r2SCAN run on K3Fe2S4 in P-1 finished: volume = 27 Å³/atom
r2SCAN run on Na3Li3B2N4 in P-4, spin-restricted finished: theoretical least direct gap = 3.60 eV
HSE06 run on Ra3Dy4O9 in R32 (remark: 4f levels left out) finished: theoretical band gap = 4.4 eV
HSE06 run on BaLu2HfO6 in P21 finished: theoretical least direct gap = 5.96 eV, density = 9.13 g/cm³
r2SCAN run on Pb3Br2ClF3 in Cmme, spin-restricted finished: bulk modulus = 42 GPa
PBE+U run on Co2CrF6 in P42/mnm finished: volume = 13 Å³/atom
r2SCAN run on Ca2FeO3Br in P4/nmm finished: density = 3.97 g/cm³, energy above competing phases = -4 meV/atom, cohesive energy = 5.19 eV/atom
r2SCAN+U run on CoF3 in Imma finished: volume = 13 Å³/atom; vs measured: CoF3 (R-3c): volume = 12.09 Å³/atom (diffraction)
r2SCAN+rVV10 run on K2TeI6 in P4/mnc finished: formation energy = -0.8 eV/atom
r2SCAN run on Y5Re2O12 in C2/m finished: largest atomic moment = 0.23 μB, magnetisation = 0.00 T, lead of parallel spins over the best other order = -3 meV per magnetic atom
r2SCAN+rVV10 run on (NH4)2(I2)I2 in C2/m finished: net magnetic moment = 0.0 μB/atom
r2SCAN+rVV10 run on Cs2NiSnCl6 in Fm-3m finished: theoretical band gap = 1.4 eV